With PBE, we obtain for NiIr in I41/amd a volume of 13 A^3/atom.
Calculations on Ta (elemental tantalum) in Fd-3m, cubic with PBE yield a volume of 19 A^3/atom. Experiment gives Ta (P-421m) a volume of 18.41 Å³/atom (diffraction).
Calculations on Rh2KSb2 in I4/mmm, tetragonal with r2SCAN yield a volume of 25 A^3/atom.
With r²SCAN+rVV10, we obtain for BaSiP2 in C2/c, monoclinic a volume of 26 A^3/atom.